{"compound": "c-silicon", "method": "PBEsol", "V/N [Å³ per atom]": 20.1, "experiment": "volume = 20.02 Å³/atom (diffraction)"}
{"compound": "T-phase BFO", "system": "at 2 GPa", "method": "LDA", "V/N [Å³ per atom]": 12.3, "experiment": "BiFeO3 (R3c) at ambient pressure: volume = 12.40 Å³/atom (10 K, diffraction)"}
{"compound": "tetragonal CuVOTe", "space_group": "P4/nmm", "system": "+1% biaxial strain in the (001) plane", "method": "PBEsol", "V/N [Å³ per atom]": 15.4}
{"compound": "monoclinic MgZn3O4", "space_group": "Cm", "method": "PBE", "V/N [Å³ per atom]": 12.3}
{"compound": "orthorhombic Ce2CoAgIn", "space_group": "Pmc2_1", "system": "+1% biaxial strain in the (100) plane", "method": "PBE", "V/N [Å³ per atom]": 23.0}
{"compound": "Sr2SbVO6", "space_group": "Pm", "system": "+2% uniaxial strain along [100]", "method": "SevenNet-l3i5 (machine-learned potential)", "V/N [Å³ per atom]": 16.3}
{"compound": "Si5C3Ge2", "space_group": "Imm2", "system": "+3% biaxial strain in the (001) plane", "method": "PBEsol", "V/N [Å³ per atom]": 14.3}
{"compound": "hexagonal WRu", "space_group": "P-6m2", "method": "SCAN", "V/N [Å³ per atom]": 14.3}